In experiments on unstrained ZrSi2 (Cmcm), the volume is 16.71 Å³/atom (diffraction). With MS-B86bl, we obtain for C49 zirconium disilicide (under uniaxial strain of -1.5% in the [100] direction) an average volume per atom of 16.6 Å³/atom.
Calculations on BaTiN2 [No. 129] (keeping the BaHfN2 lattice) with GGA-PBEsol yield a calculated band gap E_g of 0.65 eV.
Calculations on ZrNbVN3 [P6322] with DFT-LDA yield a density of electronic states g(E) within roughly 0.4 eV on either side of the Fermi level of 0.484 states/eV per atom and a max. atomic spin moment m_s of 0.000 μ_B.
Calculations on V2CuRuNi2Ga2 [No. 21] with r²SCAN (remark: without LO-TO splitting) yield a maximum zone-center phonon frequency (no LO-TO splitting) of 295 1/cm.
Calculations on In4AuSb5 [Imm2] with optB88-vdW yield a calculated band gap E_g of 0.00 eV.
Calculations on GaAl3N3As [No. 6] with MS-PBEl yield an average volume per atom of 13.4 Å³/atom.
In the lab, unstrained Mn3Ge (D0_22, I4/mmm) shows a saturation moment per atom of 0.23 μB (298 K, composition Mn3.4Ge). With r2SCAN-L, we obtain for hexagonal Mn3Ge ((0001) plane strained biaxially by +0.8%) a magnetic moment of 2.39 μ_B/atom.
With r²SCAN, we obtain for ScTiPt4Al2 [No. 123] (remark: without LO-TO splitting) a maximum zone-center phonon frequency (no LO-TO splitting) of 310 1/cm.
With PET-OMAD-S (machine-learned potential), we obtain for Ag5Sn [No. 155] (remark: without LO-TO splitting) a maximum zone-center phonon frequency (no LO-TO splitting) of 160 1/cm.
With MACE-MPA-0 (machine-learned potential), we obtain for Y6BiO12 [No. 148] ((11-20) plane strained biaxially by -4.5%) a lowest zone-centre optic mode frequency (negative when imaginary) of 98.68 1/cm.
With r2SCAN+SOC, we obtain for W3Ge [P4/mmm] (on the lattice of V3Ge) a density of electronic states g(E) within roughly 0.2 eV on either side of the Fermi level of 0.575 states/eV per atom and a ⟨v_F⟩ of 5.506 10⁵ m/s.
Calculations on half-Heusler ZrRhSb ((110) plane strained biaxially by +1%) with r²SCAN yield a calculated smallest direct gap of 2.111 eV.
Calculations on SnSi5C6 [No. 157] with MS2 yield a calculated band gap E_g of 2.73 eV.
With GGA-PBEsol, we obtain for calcite-type cadmium carbonate a shear modulus (VRH average) of 35.21 GPa, a VRH Young's modulus of 94.84 GPa, an elastic stiffness coefficient c11 of 190.2 GPa, an elastic stiffness coefficient c12 of 99.25 GPa and an elastic stiffness coefficient c13 of 78.90 GPa.
With optB88-vdW, we obtain for Ba2ZrNbO6 [Fm-3m] (at 4 GPa) a density of electronic states g(E) within roughly 0.2 eV on either side of the Fermi level of 0.216 states/eV per atom.
With r2SCAN+D3(BJ), we obtain for ordered In0.2Ga0.8Sb [No. 160] (remark: doubtful: the gap is so narrow that the bands may be crossed or inverted) a calculated smallest direct gap of 0.039 eV.